Calculated properties

Formula; Space group; Case; Functional; Remark; Result; experiment
Ni₅In; #189; -; DFT (PBEsol); -; "density of states within about 0.2 eV of the Fermi level 1.393 states/eV per atom; spin polarisation near the Fermi level -51.77 %; largest spin moment on one atom 0.341 μB"; -
NiPd₂PtGe₄; #6; -; DFT (PBEsol); -; density of states within about 0.2 eV of the Fermi level 0.286 states/eV per atom; -
Co2C; P-31m; -; DFT (PBEsol); -; volume 8.8 Å³/atom; Co2C (Pnnm): volume 9.38 Å³/atom (diffraction)
Ru₂MoNb₃; #123; uniaxially strained by +1.5% along [001]; DFT (PBEsol); -; volume 15.8 Å³/atom; -
Al₂GaInBP₅; #8; -; TASK; -; computed band gap 1.29 eV; -
Ba2Zn7Sn; P-4m2; on the lattice of Ba2Zn7Al; vdW-DF3-opt2; -; density of states within about 0.2 eV of the Fermi level 0.676 states/eV per atom; -
Hf₂WSe₃Te₃; #8; at a pressure of 4 GPa; rev-vdW-DF2; -; density of states within about 0.2 eV of the Fermi level 0.471 states/eV per atom; -
Nb₂CrHfC₄; #12; ISPIN = 1; DFT (PBEsol); -; "density of states within about 0.4 eV of the Fermi level 0.582 states/eV per atom; energy relative to the ferromagnetic start 167.6 meV per Cr atom"; -
ordered Hg₀.₆Cd₀.₄S; #160; -; rMS-RPBEl; doubtful: it includes the strain energy of another functional's geometry; formation energy -0.25 eV/atom; -
VZr3Se5Te3; P3m1; on the lattice of VPt3Se5Te3; optB88-vdW; -; net magnetic moment 0.11 μB/atom; -
V₃Ge; #63; -; r2SCAN meta-GGA; -; "density 7.019 g/cm³; mean distance to the nearest neighbour 2.519 Å; lattice constant a 5.648 Å; lattice constant b 8.802 Å; lattice constant c 4.291 Å; mean distance from the Ge site to its 14 nearest neighbours 2.801 Å"; -
PbIn₂; #225; -; PET-MAD-S 1.6 (machine-learned potential); -; formation energy 0.10 eV/atom; -